First-principles data

When ScAgTi2O6 (space group I-42m) is calculated with LDA, the formation enthalpy is -2.9 eV/atom.
We ran MACE-MPA-0 (machine-learned potential) on CTiO4 (space group I41/amd) and found that its formation enthalpy is -2.1 eV/atom.
We ran PBE on ZrGe3O8 (space group C222) (remark: doubtful: it includes the strain energy of another functional's geometry) and found that its formation enthalpy is -1.8 eV/atom.
When SbNbSe4 (space group P-6m2) is calculated with r²SCAN+rVV10 (remark: doubtful: it includes the strain energy of another functional's geometry), the formation enthalpy is -0.4 eV/atom.
When ZrSiO4 (space group P-4m2) is calculated with PBEsol, the formation enthalpy is -2.7 eV/atom. As measured, ZrSiO4 (I41/amd) has a formation enthalpy of -3.516 eV/atom (powder, 298 K, oxide melt solution calorimetry).
When MnZr2MoB8 (space group Pmmm) is calculated with PET-OMat-S (machine-learned potential), the formation enthalpy is -0.6 eV/atom.
We ran PBE on Ni2AsSb (space group P-6m2) (remark: doubtful: it includes the strain energy of another functional's geometry) and found that its formation enthalpy is -0.2 eV/atom.
We ran MACE-MPA-0 (machine-learned potential) on In3GaSe4 (space group Cmmm) and found that its formation enthalpy is -0.4 eV/atom.
We ran PBEsol on CaH12O6Br2 (space group P321) and found that its formation enthalpy is -1.3 eV/atom. In the lab, CaH12O6Br2 (P321) shows a formation enthalpy of -599 kcal/mol, or -1.237 eV/atom (298 K).
When MoAu7 (space group Fm-3m) is calculated with r²SCAN (remark: doubtful: it includes the strain energy of another functional's geometry), the formation enthalpy is 0.2 eV/atom.
We ran PBE+D3 on Al5PAs3Sb (space group R3m) (remark: doubtful: it includes the strain energy of another functional's geometry) and found that its formation enthalpy is -0.4 eV/atom.
We ran PET-OMAD-S (machine-learned potential) on PdSe (space group F-43m) and found that its formation enthalpy is -0.1 eV/atom.